C10H8ClN3 (P-1): calculated and measured properties

Volume: calculated: SevenNet-l3i5+D3(BJ) (machine-learned potential) 9.771 Å³/atom; DFT-LDA 9.25 Å³/atom; r2SCAN+D3(BJ) 10.06 Å³/atom; rVV10 10.08 Å³/atom; HSE06+D3(BJ) 10.27 Å³/atom | lab: 10.36 Å³/atom (100 K, diffraction)